Relaxed structures from a DFT study of Ag on In's site in InN (P63mc)

They can include metastable forms and reference structures, such as a clean host or a free molecule. Learned potentials proposed many of the starting structures, and made any amorphous part.

A periodic cell (1 Ag, 35 In and 36 N atoms, charge +1, net moment 3 μB), relaxed in HSE06:
72
Lattice="10.6423 0 0 5.3212 9.2165 0 0 0 11.4437" pbc="T T T"
In 3.576 2.084 0.009
In 7.084 2.079 0.005
In 8.848 5.132 0.001
In 12.46 5.125 0.007
In 7.095 8.165 0.001
In 14.21 8.166 0.004
N 10.645 2.044 2.214
N 3.558 2.052 2.162
N 7.089 2.052 2.16
N 5.325 5.119 2.16
N 8.865 5.123 2.158
N 12.428 5.121 2.161
N 7.099 8.182 2.158
N 10.646 8.191 2.158
N 14.194 8.181 2.159
In 1.81 1.002 2.84
In 8.836 1.002 2.842
In 10.644 4.131 2.841
In 5.324 1.018 2.857
In 3.556 4.098 2.864
In 7.094 4.098 2.862
In 5.325 7.163 2.86
In 8.876 7.169 2.855
In 12.415 7.168 2.856
N 1.784 1.025 5.006
N 5.329 1.026 5.022
N 8.872 1.024 5.007
N 3.558 4.101 5.026
N 7.103 4.101 5.025
N 10.65 4.103 5.007
N 5.33 7.17 5.024
N 8.878 7.172 5.021
N 12.424 7.171 5.021
In 3.558 2.054 5.705
In 7.099 2.054 5.707
In 10.649 2.05 5.678
In 5.33 5.125 5.716
In 8.873 5.126 5.707
In 12.427 5.125 5.706
In 7.103 8.192 5.706
In 10.651 8.196 5.713
In 14.198 8.191 5.705
N 3.547 2.046 7.879
N 7.097 2.046 7.88
N 10.641 2.042 7.851
N 5.323 5.118 7.884
N 8.871 5.117 7.881
N 12.417 5.116 7.88
N 7.097 8.192 7.88
N 10.645 8.19 7.883
N 14.192 8.189 7.878
In 1.767 1.027 8.531
In 8.875 1.024 8.534
In 10.644 4.082 8.53
In 5.322 1.021 8.562
In 3.55 4.095 8.565
In 7.095 4.095 8.566
In 5.323 7.165 8.564
In 8.873 7.167 8.566
In 12.416 7.166 8.563
N 1.841 1.001 10.718
N 5.326 1.028 10.741
N 8.818 0.996 10.721
N 3.565 4.105 10.737
N 7.099 4.103 10.738
N 10.656 4.165 10.712
N 5.33 7.168 10.737
N 8.879 7.172 10.739
N 12.423 7.168 10.74
Ag 10.644 2.047 11.428
In 5.332 5.127 11.437
In 10.648 8.195 11.436

A periodic cell (1 Ag, 35 In and 36 N atoms, net moment 2 μB), relaxed in HSE06 with forces of up to 0.12 eV/Å left:
72
Lattice="10.6423 0 0 5.3212 9.2165 0 0 0 11.4437" pbc="T T T"
In 7.101 2.082 0
In 8.854 5.135 -0.001
N 3.552 2.049 2.153
N 7.089 2.058 2.161
N 10.635 2.072 2.226
N 5.315 5.118 2.159
N 8.853 5.133 2.167
N 12.421 5.129 2.161
N 7.094 8.183 2.16
N 10.646 8.194 2.154
N 14.194 8.193 2.16
In 1.789 1.013 2.822
In 5.32 1.023 2.846
In 8.848 1.021 2.836
In 10.634 4.136 2.84
In 3.543 4.094 2.85
In 7.089 4.103 2.858
In 5.322 7.164 2.852
In 8.872 7.176 2.853
In 12.417 7.173 2.85
N 1.781 1.027 4.997
N 5.329 1.028 5.016
N 8.877 1.03 5.01
N 3.551 4.1 5.019
N 7.099 4.103 5.024
N 10.648 4.108 5.013
N 5.327 7.168 5.018
N 8.879 7.175 5.02
N 12.425 7.174 5.021
In 3.554 2.052 5.705
In 7.101 2.055 5.707
In 10.655 2.058 5.694
In 5.323 5.122 5.714
In 8.874 5.128 5.712
In 12.421 5.126 5.713
In 7.101 8.195 5.701
In 10.651 8.198 5.713
In 14.199 8.197 5.705
N 3.555 2.041 7.872
N 7.105 2.044 7.878
N 10.659 2.045 7.863
N 5.318 5.112 7.881
N 8.872 5.113 7.879
N 12.411 5.115 7.885
N 7.097 8.175 7.863
N 10.648 8.189 7.882
N 14.196 8.191 7.876
In 8.891 1.028 8.546
In 1.784 1.005 8.576
In 5.329 1.021 8.57
In 3.543 4.087 8.569
In 7.096 4.095 8.567
In 10.639 4.083 8.589
In 5.326 7.161 8.566
In 8.872 7.163 8.573
In 12.421 7.165 8.572
N 1.864 0.935 10.71
N 5.352 1.03 10.742
N 8.822 0.996 10.721
N 3.545 4.087 10.74
N 7.091 4.107 10.738
N 5.332 7.154 10.737
N 8.889 7.166 10.737
N 12.438 7.175 10.744
N 10.618 4.185 10.751
In 3.545 2.035 11.424
Ag 10.716 2.069 11.411
In 5.314 5.113 11.431
In 12.422 5.117 11.439
In 7.11 8.172 11.429
In 10.653 8.194 11.424
In 14.222 8.178 11.441

A periodic cell (1 Ag, 35 In and 36 N atoms, charge -1, net moment 1 μB), relaxed in HSE06 with forces of up to 0.12 eV/Å left:
72
Lattice="10.6423 0 0 5.3212 9.2165 0 0 0 11.4437" pbc="T T T"
N 3.552 2.041 2.154
N 7.098 2.046 2.161
N 5.319 5.115 2.163
N 8.865 5.124 2.162
N 12.417 5.123 2.154
N 7.099 8.182 2.164
N 10.647 8.192 2.155
N 14.193 8.19 2.162
N 10.644 2.045 2.308
In 1.763 1.023 2.843
In 5.324 1.024 2.841
In 3.539 4.088 2.84
In 7.1 4.095 2.845
In 10.64 4.083 2.838
In 5.325 7.167 2.848
In 8.872 7.166 2.845
In 12.42 7.165 2.842
In 8.884 1.028 2.854
N 1.801 1.016 5.028
N 5.332 1.026 5.015
N 8.862 1.018 5.038
N 3.555 4.098 5.013
N 7.099 4.099 5.016
N 10.651 4.12 5.024
N 5.328 7.167 5.019
N 8.881 7.174 5.015
N 12.425 7.174 5.015
In 3.559 2.05 5.71
In 7.101 2.052 5.713
In 10.656 2.056 5.664
In 5.326 5.121 5.709
In 8.876 5.127 5.707
In 12.424 5.127 5.708
In 7.106 8.193 5.709
In 10.652 8.197 5.712
In 14.197 8.194 5.714
N 10.654 2.055 7.835
N 3.558 2.049 7.875
N 7.094 2.05 7.881
N 5.318 5.116 7.88
N 8.859 5.125 7.866
N 12.425 5.126 7.872
N 7.095 8.178 7.869
N 10.646 8.192 7.883
N 14.194 8.187 7.881
In 8.895 1.037 8.541
In 1.768 1.022 8.567
In 5.323 1.024 8.581
In 3.542 4.092 8.575
In 7.097 4.099 8.572
In 10.64 4.095 8.574
In 5.326 7.164 8.574
In 8.868 7.166 8.583
In 12.42 7.166 8.582
N 1.847 0.952 10.688
N 8.83 0.994 10.691
N 3.546 4.094 10.745
N 7.094 4.109 10.742
N 10.624 4.199 10.69
N 5.333 7.155 10.744
N 8.879 7.176 10.745
N 5.346 1.037 10.751
N 12.439 7.183 10.751
In 3.526 2.037 11.424
Ag 10.658 2.048 11.437
In 7.123 2.071 11.438
In 5.317 5.114 11.435
In 8.884 5.124 11.428
In 12.395 5.109 11.422
In 7.104 8.197 11.432
In 10.65 8.194 11.424
In 14.222 8.198 11.438

A periodic cell (1 Ag, 35 In and 36 N atoms, charge +1, net moment 1 μB), relaxed in HSE06 with forces of up to 0.52 eV/Å left:
72
Lattice="10.6423 0 0 5.3212 9.2165 0 0 0 11.4437" pbc="T T T"
N 11.123 1.833 1.396
N 3.593 2.031 2.071
N 7.11 2.043 2.108
N 5.34 5.107 2.12
N 8.872 5.109 2.108
N 12.457 5.096 2.126
N 7.125 8.167 2.061
N 10.673 8.171 2.116
N 14.231 8.163 2.123
N 10.488 2.144 2.356
In 5.363 1.006 2.792
In 3.581 4.071 2.817
In 7.105 4.085 2.814
In 5.358 7.147 2.814
In 8.898 7.143 2.788
In 12.451 7.146 2.797
In 2.136 0.815 2.95
In 8.67 0.881 2.928
In 10.659 4.351 2.937
N 1.806 1.01 5.008
N 5.328 1.014 4.963
N 8.874 1.006 5.037
N 3.579 4.072 4.98
N 7.116 4.087 4.972
N 10.662 4.113 5.045
N 5.361 7.159 4.977
N 8.883 7.177 4.96
N 12.44 7.16 4.958
In 3.585 2.05 5.73
In 10.666 2.042 5.68
In 7.085 2.056 5.693
In 5.347 5.11 5.681
In 8.856 5.137 5.695
In 12.475 5.129 5.691
In 14.219 8.148 5.689
In 7.114 8.167 5.73
In 10.671 8.18 5.673
N 7.085 2.04 7.835
N 10.675 2.023 7.843
N 5.342 5.1 7.848
N 8.859 5.124 7.835
N 12.468 5.115 7.828
N 14.215 8.138 7.827
N 10.67 8.167 7.839
N 3.549 2.02 7.883
N 7.113 8.194 7.881
In 5.338 0.991 8.549
In 8.852 0.974 8.472
In 3.57 4.081 8.546
In 7.111 4.077 8.547
In 10.668 4.129 8.472
In 5.339 7.144 8.546
In 1.782 1.01 8.636
In 12.442 7.146 8.562
In 8.897 7.159 8.555
N 8.708 0.87 10.603
N 10.685 4.35 10.595
N 5.305 0.998 10.712
N 3.574 4.038 10.719
N 7.112 4.079 10.714
N 12.464 7.143 10.724
N 5.381 7.168 10.719
N 8.873 7.199 10.716
Ag 10.209 2.318 10.823
In 3.49 1.966 11.324
In 7.13 8.295 11.315
In 7.095 2.019 11.364
In 5.352 5.101 11.395
In 8.88 5.141 11.366
In 12.456 5.099 11.389
In 10.685 8.162 11.377
In 14.232 8.167 11.387

A periodic cell (1 Ag, 35 In and 36 N atoms, charge -2), relaxed in HSE06:
72
Lattice="10.6423 0 0 5.3212 9.2165 0 0 0 11.4437" pbc="T T T"
Ag 10.696 2.07 0.064
N 10.644 8.189 2.15
N 3.554 2.044 2.159
N 7.09 2.044 2.159
N 5.323 5.117 2.159
N 8.867 5.119 2.161
N 12.419 5.12 2.16
N 7.098 8.184 2.159
N 14.188 8.184 2.158
N 10.642 2.038 2.401
In 1.771 1.023 2.846
In 5.322 1.02 2.835
In 8.873 1.022 2.844
In 3.544 4.089 2.835
In 7.1 4.089 2.837
In 10.644 4.083 2.841
In 5.321 7.172 2.836
In 8.869 7.164 2.833
In 12.417 7.164 2.833
N 1.807 1.014 5.036
N 5.33 1.022 5.01
N 8.852 1.013 5.035
N 3.559 4.101 5.008
N 7.099 4.099 5.011
N 10.651 4.125 5.033
N 5.328 7.168 5.009
N 8.879 7.172 5.008
N 12.42 7.172 5.008
In 7.099 2.05 5.713
In 3.561 2.052 5.711
In 10.65 2.05 5.657
In 5.329 5.125 5.708
In 8.876 5.127 5.71
In 12.426 5.127 5.711
In 7.105 8.193 5.71
In 10.65 8.194 5.713
In 14.194 8.193 5.713
N 10.644 2.048 7.828
N 3.561 2.055 7.867
N 7.086 2.054 7.869
N 5.323 5.12 7.876
N 8.857 5.125 7.866
N 12.431 5.125 7.867
N 7.095 8.179 7.865
N 10.643 8.191 7.883
N 14.191 8.181 7.868
In 1.764 1.029 8.579
In 5.321 1.028 8.594
In 8.88 1.03 8.587
In 3.547 4.094 8.576
In 7.097 4.094 8.577
In 10.643 4.085 8.579
In 5.322 7.171 8.575
In 8.863 7.165 8.595
In 12.421 7.165 8.594
N 1.914 0.951 10.671
N 8.767 0.965 10.683
N 3.562 4.103 10.743
N 7.094 4.102 10.744
N 10.649 4.249 10.671
N 5.327 7.165 10.741
N 5.332 1.035 10.754
N 8.869 7.166 10.752
N 12.432 7.169 10.753
In 3.534 2.04 11.418
In 7.131 2.039 11.419
In 5.328 5.126 11.427
In 8.896 5.106 11.42
In 12.403 5.109 11.419
In 7.097 8.221 11.419
In 10.649 8.194 11.409
In 14.202 8.227 11.418

The host's own cell (InN), relaxed in DD-RSH-CAM with the lattice held:
{"group": "P6_3mc", "cell": {"a": 3.547, "c": 5.722}, "sites": [["In", "2b", "1/3", "2/3", 0.9977], ["N", "2b", "1/3", "2/3", 0.3773]]}

A periodic cell (1 Ag, 35 In and 36 N atoms, charge +2), relaxed in DD-RSH-CAM with forces of up to 0.24 eV/Å left:
72
Lattice="10.6423 0 0 5.3212 9.2165 0 0 0 11.4437" pbc="T T T"
N 11.169 1.933 1.18
N 3.579 2.028 2.094
N 7.115 2.05 2.106
N 5.342 5.104 2.127
N 8.867 5.103 2.106
N 12.466 5.092 2.121
N 7.122 8.181 2.076
N 10.678 8.166 2.123
N 14.243 8.168 2.122
N 10.733 1.941 2.2
In 5.356 1.008 2.793
In 3.589 4.069 2.834
In 7.101 4.087 2.831
In 5.366 7.14 2.827
In 12.461 7.147 2.798
In 8.889 7.15 2.788
In 8.563 0.825 2.972
In 10.659 4.496 2.977
In 2.208 0.769 3.051
N 5.336 1.01 4.962
N 8.882 1.006 5.034
N 3.583 4.071 4.992
N 7.117 4.085 4.982
N 10.665 4.101 5.032
N 5.363 7.152 4.984
N 8.89 7.169 4.958
N 12.445 7.156 4.958
N 1.821 0.998 5.079
In 10.668 2.038 5.693
In 7.081 2.06 5.706
In 5.349 5.107 5.695
In 8.849 5.133 5.705
In 12.489 5.126 5.703
In 14.227 8.134 5.698
In 10.673 8.177 5.676
In 3.609 2.058 5.753
In 7.117 8.136 5.753
N 7.077 2.039 7.842
N 8.854 5.129 7.84
N 12.47 5.116 7.835
N 14.216 8.134 7.831
N 10.667 8.168 7.841
N 3.553 2.024 7.899
N 10.656 2.035 7.854
N 5.337 5.1 7.86
N 7.109 8.183 7.896
In 8.836 0.964 8.463
In 7.107 4.079 8.55
In 10.666 4.149 8.467
In 1.776 1.01 8.575
In 5.333 0.987 8.556
In 3.571 4.081 8.56
In 5.337 7.14 8.561
In 8.897 7.163 8.561
In 12.437 7.15 8.556
N 8.688 0.865 10.598
N 10.672 4.365 10.597
N 5.301 0.992 10.721
N 3.566 4.031 10.734
N 7.104 4.081 10.721
N 12.46 7.147 10.722
N 5.383 7.171 10.735
N 8.873 7.204 10.724
Ag 10.101 2.369 10.776
In 3.508 1.964 11.342
In 7.135 8.291 11.324
In 7.078 2.022 11.357
In 5.343 5.102 11.401
In 12.456 5.11 11.374
In 8.863 5.156 11.361
In 10.683 8.16 11.383
In 14.228 8.16 11.377

A periodic cell (1 Ag, 35 In and 36 N atoms, charge +1, net moment 3 μB), relaxed in DD-RSH-CAM:
72
Lattice="10.6423 0 0 5.3212 9.2165 0 0 0 11.4437" pbc="T T T"
In 3.582 2.086 0.01
In 7.081 2.081 0.006
In 8.841 5.137 0.003
In 12.466 5.13 0.009
In 7.096 8.157 0.002
In 14.21 8.162 0.005
N 3.558 2.053 2.164
N 7.087 2.053 2.162
N 5.324 5.118 2.161
N 8.862 5.124 2.161
N 12.429 5.122 2.164
N 7.098 8.18 2.159
N 10.646 8.191 2.157
N 14.194 8.18 2.161
N 10.644 2.045 2.258
In 1.816 0.998 2.842
In 8.83 0.999 2.845
In 10.643 4.14 2.845
In 5.324 1.017 2.857
In 3.556 4.098 2.867
In 7.093 4.098 2.864
In 5.325 7.162 2.862
In 8.876 7.17 2.856
In 12.415 7.169 2.856
N 1.787 1.023 5.009
N 5.329 1.025 5.021
N 8.87 1.023 5.011
N 3.559 4.102 5.027
N 7.101 4.102 5.027
N 10.65 4.106 5.011
N 5.33 7.169 5.025
N 8.879 7.173 5.021
N 12.423 7.172 5.021
In 3.56 2.055 5.704
In 7.097 2.055 5.706
In 10.649 2.051 5.671
In 5.33 5.125 5.719
In 8.871 5.128 5.707
In 12.429 5.127 5.706
In 7.103 8.189 5.704
In 10.651 8.196 5.713
In 14.198 8.189 5.705
N 10.641 2.042 7.847
N 3.548 2.046 7.877
N 7.095 2.046 7.879
N 5.322 5.117 7.887
N 8.869 5.117 7.88
N 12.418 5.116 7.878
N 7.097 8.188 7.877
N 10.645 8.19 7.883
N 14.192 8.187 7.877
In 1.768 1.025 8.52
In 8.873 1.022 8.525
In 10.644 4.083 8.518
In 5.322 1.02 8.562
In 3.549 4.094 8.564
In 7.095 4.094 8.565
In 5.323 7.165 8.564
In 8.873 7.167 8.566
In 12.416 7.166 8.563
N 1.875 0.979 10.701
N 5.327 1.028 10.741
N 8.791 0.979 10.708
N 3.566 4.105 10.738
N 7.098 4.103 10.739
N 10.655 4.207 10.698
N 5.33 7.166 10.738
N 8.88 7.172 10.739
N 12.423 7.169 10.741
Ag 10.647 2.048 11.43
In 5.332 5.126 11.436
In 10.649 8.195 11.434

A periodic cell (1 Ag, 35 In and 36 N atoms, net moment 2 μB), relaxed in DD-RSH-CAM with forces of up to 0.22 eV/Å left:
72
Lattice="10.6423 0 0 5.3212 9.2165 0 0 0 11.4437" pbc="T T T"
In 7.088 2.09 0.003
In 14.223 8.17 -0.001
N 3.554 2.049 2.152
N 7.085 2.059 2.163
N 5.314 5.119 2.159
N 8.852 5.132 2.167
N 12.421 5.127 2.16
N 7.095 8.18 2.16
N 10.646 8.194 2.153
N 14.193 8.189 2.161
N 10.633 2.067 2.266
In 1.799 1.007 2.823
In 5.319 1.022 2.846
In 8.836 1.015 2.84
In 3.543 4.093 2.85
In 10.634 4.143 2.842
In 12.416 7.171 2.849
In 7.088 4.105 2.86
In 5.323 7.164 2.853
In 8.873 7.175 2.852
N 1.784 1.026 4.997
N 5.329 1.027 5.016
N 8.875 1.029 5.013
N 3.552 4.1 5.019
N 7.098 4.105 5.025
N 10.648 4.109 5.014
N 5.328 7.168 5.019
N 8.88 7.176 5.019
N 12.424 7.174 5.02
In 3.555 2.053 5.706
In 7.099 2.057 5.705
In 10.656 2.057 5.69
In 5.323 5.123 5.715
In 8.873 5.129 5.712
In 12.423 5.126 5.713
In 7.102 8.194 5.702
In 10.651 8.198 5.714
In 14.199 8.195 5.704
N 3.557 2.042 7.871
N 7.104 2.047 7.875
N 10.66 2.045 7.861
N 5.317 5.114 7.883
N 8.871 5.113 7.877
N 12.412 5.116 7.884
N 7.098 8.175 7.863
N 10.648 8.189 7.883
N 14.196 8.191 7.875
In 8.89 1.03 8.533
In 1.787 1.005 8.579
In 5.33 1.022 8.57
In 3.544 4.088 8.569
In 7.096 4.096 8.566
In 10.639 4.084 8.582
In 5.326 7.163 8.566
In 8.873 7.162 8.573
In 12.422 7.166 8.572
N 1.882 0.93 10.707
N 5.355 1.03 10.741
N 8.786 0.985 10.709
N 3.548 4.087 10.741
N 7.089 4.111 10.738
N 10.617 4.199 10.742
N 5.334 7.156 10.738
N 8.892 7.165 10.738
N 12.44 7.173 10.744
In 3.547 2.033 11.42
Ag 10.72 2.068 11.413
In 5.314 5.116 11.43
In 8.852 5.136 11.442
In 12.424 5.114 11.437
In 7.114 8.175 11.427
In 10.655 8.194 11.422

A periodic cell (1 Ag, 35 In and 36 N atoms, charge -1, net moment 1 μB), relaxed in DD-RSH-CAM with forces of up to 0.13 eV/Å left:
72
Lattice="10.6423 0 0 5.3212 9.2165 0 0 0 11.4437" pbc="T T T"
In 7.107 2.079 0.003
In 14.221 8.178 0.002
N 3.546 2.042 2.154
N 7.091 2.047 2.166
N 5.319 5.115 2.161
N 8.864 5.124 2.164
N 12.416 5.12 2.156
N 7.097 8.184 2.163
N 10.646 8.192 2.154
N 14.19 8.185 2.166
N 10.629 2.039 2.338
In 1.759 1.024 2.845
In 5.316 1.022 2.842
In 3.54 4.089 2.839
In 7.098 4.097 2.849
In 10.638 4.083 2.842
In 5.325 7.166 2.847
In 8.871 7.169 2.843
In 12.415 7.162 2.843
In 8.871 1.022 2.863
N 1.802 1.017 5.031
N 5.33 1.026 5.015
N 8.858 1.016 5.047
N 3.557 4.101 5.012
N 7.101 4.101 5.019
N 10.651 4.123 5.029
N 5.33 7.167 5.017
N 8.882 7.175 5.013
N 12.423 7.173 5.015
In 3.559 2.053 5.708
In 7.097 2.054 5.712
In 10.655 2.057 5.658
In 5.327 5.123 5.71
In 8.877 5.13 5.709
In 12.426 5.127 5.709
In 7.106 8.193 5.707
In 10.651 8.197 5.712
In 14.197 8.189 5.711
N 10.656 2.055 7.834
N 3.563 2.051 7.872
N 7.097 2.05 7.88
N 5.323 5.116 7.881
N 8.86 5.124 7.868
N 12.431 5.125 7.872
N 7.097 8.178 7.866
N 10.648 8.192 7.885
N 14.197 8.187 7.878
In 8.898 1.036 8.525
In 1.775 1.021 8.561
In 5.326 1.026 8.58
In 3.548 4.093 8.573
In 7.1 4.098 8.572
In 10.644 4.097 8.571
In 5.328 7.166 8.569
In 8.868 7.165 8.583
In 12.424 7.166 8.581
N 1.87 0.947 10.675
N 8.787 0.968 10.682
N 3.553 4.097 10.745
N 7.099 4.109 10.744
N 10.632 4.224 10.68
N 5.335 7.158 10.741
N 8.88 7.176 10.746
N 5.348 1.037 10.751
N 12.441 7.183 10.75
In 3.527 2.039 11.422
Ag 10.659 2.048 11.437
In 5.323 5.118 11.433
In 8.889 5.126 11.43
In 12.399 5.109 11.422
In 7.107 8.2 11.43
In 10.652 8.195 11.422

A periodic cell (1 Ag, 35 In and 36 N atoms, charge +1, net moment 1 μB), relaxed in DD-RSH-CAM with forces of up to 1.04 eV/Å left:
72
Lattice="10.6423 0 0 5.3212 9.2165 0 0 0 11.4437" pbc="T T T"
N 11.153 1.794 1.471
N 3.596 2.033 2.073
N 7.102 2.047 2.103
N 5.34 5.108 2.121
N 8.867 5.112 2.102
N 12.457 5.097 2.125
N 7.126 8.164 2.066
N 10.672 8.17 2.114
N 14.228 8.16 2.123
N 10.436 2.165 2.338
In 5.364 1.006 2.789
In 3.58 4.072 2.818
In 7.104 4.086 2.813
In 5.356 7.148 2.816
In 8.899 7.141 2.786
In 12.449 7.146 2.798
In 8.652 0.878 2.926
In 10.655 4.362 2.936
In 2.155 0.805 2.962
N 1.805 1.011 5.013
N 5.326 1.015 4.961
N 8.872 1.007 5.035
N 3.577 4.074 4.981
N 7.115 4.088 4.97
N 10.661 4.114 5.042
N 5.359 7.161 4.978
N 8.88 7.178 4.958
N 12.439 7.162 4.959
In 10.664 2.043 5.682
In 3.585 2.052 5.733
In 7.083 2.058 5.691
In 5.347 5.111 5.679
In 8.854 5.138 5.692
In 12.474 5.13 5.69
In 14.216 8.149 5.689
In 7.113 8.167 5.733
In 10.668 8.182 5.669
N 7.083 2.041 7.832
N 10.665 2.029 7.84
N 5.34 5.102 7.846
N 8.857 5.126 7.833
N 12.466 5.118 7.828
N 14.21 8.14 7.827
N 10.667 8.168 7.837
N 3.55 2.024 7.884
N 7.11 8.192 7.883
In 5.337 0.991 8.547
In 8.847 0.975 8.475
In 3.569 4.085 8.545
In 7.11 4.078 8.544
In 10.665 4.133 8.472
In 5.336 7.145 8.545
In 1.776 1.014 8.618
In 12.438 7.148 8.562
In 8.896 7.159 8.554
N 8.716 0.872 10.604
N 10.689 4.351 10.591
N 5.309 1 10.71
N 3.578 4.046 10.718
N 7.115 4.078 10.712
N 12.461 7.146 10.725
N 5.376 7.165 10.718
N 8.874 7.195 10.716
Ag 10.288 2.279 10.812
In 3.506 1.979 11.329
In 7.127 8.271 11.323
In 7.105 2.018 11.358
In 5.356 5.1 11.397
In 8.886 5.133 11.36
In 12.456 5.102 11.386
In 10.682 8.164 11.375
In 14.229 8.169 11.385

A periodic cell (1 Ag, 35 In and 36 N atoms, charge -2), relaxed in DD-RSH-CAM with forces of up to 0.12 eV/Å left:
72
Lattice="10.6423 0 0 5.3212 9.2165 0 0 0 11.4437" pbc="T T T"
Ag 10.695 2.07 0.062
N 10.643 8.189 2.149
N 3.553 2.043 2.159
N 7.09 2.044 2.159
N 5.323 5.117 2.159
N 8.868 5.119 2.161
N 12.419 5.12 2.16
N 7.098 8.185 2.159
N 14.188 8.184 2.158
N 10.642 2.038 2.406
In 5.322 1.02 2.835
In 8.872 1.021 2.847
In 3.544 4.089 2.835
In 7.1 4.089 2.837
In 10.644 4.084 2.845
In 5.321 7.171 2.836
In 8.869 7.164 2.833
In 12.417 7.164 2.832
In 1.772 1.022 2.85
N 1.807 1.014 5.039
N 5.33 1.022 5.01
N 8.853 1.013 5.037
N 3.559 4.101 5.009
N 7.1 4.099 5.011
N 10.652 4.125 5.035
N 5.328 7.168 5.009
N 8.879 7.172 5.007
N 12.421 7.173 5.008
In 7.099 2.05 5.713
In 3.561 2.052 5.711
In 10.65 2.05 5.658
In 5.329 5.125 5.708
In 8.875 5.127 5.71
In 12.427 5.128 5.71
In 7.105 8.192 5.71
In 10.65 8.195 5.712
In 14.194 8.193 5.712
N 10.643 2.048 7.83
N 3.561 2.055 7.867
N 7.085 2.054 7.869
N 5.323 5.12 7.876
N 8.856 5.125 7.866
N 12.431 5.125 7.867
N 7.094 8.178 7.866
N 10.643 8.191 7.882
N 14.191 8.18 7.868
In 1.765 1.028 8.578
In 5.321 1.027 8.593
In 8.879 1.029 8.585
In 3.547 4.094 8.576
In 7.097 4.094 8.576
In 10.642 4.088 8.577
In 5.321 7.171 8.574
In 8.864 7.165 8.594
In 12.421 7.165 8.593
N 1.918 0.949 10.671
N 8.764 0.963 10.682
N 3.562 4.103 10.744
N 7.095 4.102 10.744
N 10.65 4.254 10.67
N 5.327 7.165 10.741
N 5.332 1.034 10.753
N 8.87 7.167 10.751
N 12.431 7.169 10.752
In 3.538 2.04 11.417
In 7.128 2.039 11.418
In 5.328 5.126 11.427
In 8.895 5.109 11.419
In 12.405 5.112 11.418
In 7.1 8.218 11.419
In 10.649 8.194 11.408
In 14.2 8.225 11.417
